First-principles data

Calculations on SnSi₂CGe₂ (I4̄m2) with hybrid DFT (HSE06) yield a formation energy of 0.47 eV per atom.
With SevenNet-0 (machine-learned potential), we obtain for CaGeIn₄O₈ (R3m) a bulk modulus of 92 GPa.
Calculations on Na₂HgSiS₃Te (Cm) with DFT-PBEsol (remark: doubtful) yield a mean electronic relative permittivity of 6.212 and a long-wavelength refractive index (mean over directions) of 2.493.
With hybrid DFT (HSE06), we obtain for the silver arsenide Ag₃As₁₁ (Cm) (+2% biaxial strain parallel to (001)) a volume of 25.9 Å³ per atom.
With DFT (r2SCAN), we obtain for In₃NAs₂ (P3m1) (+1% biaxial strain parallel to (101̄0)) a lowest optical phonon at the zone centre (negative if imaginary) of 37.85 cm⁻¹.
With DFT (LDA), we obtain for the aluminum arsenide AlAs (+0.75% biaxial strain parallel to (110)) an energy relative to the unstrained cell of 1.177 meV/atom and a mean in-plane stress, positive in tension of 1.142 GPa.
Calculations on the potassium thallium fluoride K₄TlF₅ (I4) with DFT (r2SCAN) (remark: doubtful: the cell's symmetry or starting geometry may have kept it from a lower structure) yield a mean distance to the nearest neighbour of 2.639 Å and a lattice constant c of 5.374 Å.
Calculations on CsKScInCl₆ (R3) with DFT (LDA) (remark: doubtful) yield a mean electron effective mass of 1.47 electron masses.
Calculations on BaSrICl₃ (R3m) with SevenNet-l3i5 (machine-learned potential) yield a bulk modulus of 16 GPa.
Calculations on AgCuIn2Bi2 (F222) with r2SCAN+SOC yield a density of states within about 0.2 eV of the Fermi level of 0.407 states/eV per atom.
Calculations on CdI2-type SnSe₂ (+1.5% [11̄00] uniaxial strain) with r2SCAN+D3(BJ) yield a lattice constant a of 3.865 Å, a lattice constant c of 6.195 Å, a density of 5.785 g/cm³, a mean distance to the nearest neighbour of 2.711 Å, a shortest distance from Sn to its first shell of neighbours of 2.711 Å and a longest distance from Sn to its first shell of neighbours of 2.733 Å. Measurements on unstrained SnSe2 (P-3m1) find a = 3.811, c = 6.137 Å (powder X-ray diffraction). Measurements on unstrained SnSe2 (trigonal, P-3m1) find a density of 6.01 g/cm³.
Calculations on rock-salt ZnO (Fm3̄m) (+1% [001] uniaxial strain) with DFT (LDA) yield a volume of 9.4 Å³ per atom. As measured, unstrained ZnO (P63mc) has a volume of 11.80 Å³/atom (diffraction).
Calculations on intermetallic Mg₂Er (I4₁/amd) with DFT (r2SCAN) yield a density of states within about 0.4 eV of the Fermi level of 1.868 states/eV per atom, a spin polarisation near the Fermi level of -54.02 % and a largest spin moment on one atom of 2.716 μB. Measurements on Mg2Er (P63/mmc) find an ordered moment of 7.6 μB (for Er, 3.7 K, neutron powder diffraction).
With DFT-PBEsol, we obtain for the titanium hafnium tantalum germanide TiHfTaGe₆ (P2) a density of states within about 0.2 eV of the Fermi level of 0.302 states/eV per atom.
With SG4, we obtain for the copper tin sulfide Cu₂SnS₃ (Imm2) a volume of 19.5 Å³ per atom. In the lab, Cu2SnS3 (Cc) shows a volume of 20.11 Å³/atom (diffraction).
Calculations on Al₄NPBi₂ (Pm) with MACE-MPA-0 (machine-learned potential) (remark: doubtful: it relaxed to a cell whose proportions differ from the given one's by over 8%) yield a formation energy of -0.24 eV per atom.
With hybrid DFT (HSE06), we obtain for La3YBi4 (Cmmm) (+6.75% shear strain between [100] and [001]) a lowest optical phonon at the zone centre (negative if imaginary) of 43.41 cm⁻¹.
Calculations on MoWSi₂C₄ (P3m1) with PET-OMAD-S (machine-learned potential) yield a formation energy of 0.19 eV per atom.
Calculations on intermetallic Ni₅AuSn₆ (R3̄) with DFT (r2SCAN) yield a density of 9.304 g/cm³, a mean distance to the nearest neighbour of 2.553 Å, a lattice constant a of 6.965 Å, a lattice constant c of 15.33 Å, a mean distance from Au to its 8 nearest neighbours of 2.732 Å and a mean distance from Ni to its 8 nearest neighbours of 2.607 Å.
With rev-vdW-DF2, we obtain for the rubidium barium thorium telluride Rb₂BaThTe₄ (P2/m) (remark: doubtful: it includes the strain energy of another functional's geometry) a formation energy of -1.38 eV per atom.
With DD-r2SCANH, we obtain for CdSnGeZnSe₄ (Pm) a theoretical smallest direct gap of 1.587 eV.
With DFT (LDA), we obtain for the hafnium silicide Hf₃Si₂ (P4/mbm) (-0.5% biaxial strain parallel to (001)) a density of states within about 0.2 eV of the Fermi level of 0.723 states/eV per atom.
Calculations on ZnGa2GeN4 (I-42m) with PET-MAD-S 1.6+D3(BJ) (machine-learned potential) yield a mean lattice thermal conductivity at 300 K of 92.98 W/(m K), a lattice thermal conductivity across the c axis at 300 K of 92.68 W/(m K), a lattice thermal conductivity along the c axis at 300 K of 93.58 W/(m K) and a mean lattice thermal conductivity at 300 K with a single isotope of each element of 104.9 W/(m K).
With DFT-PBEsol, we obtain for intermetallic Ta₄RuCo (I422) a theoretical band gap of 0.00 eV.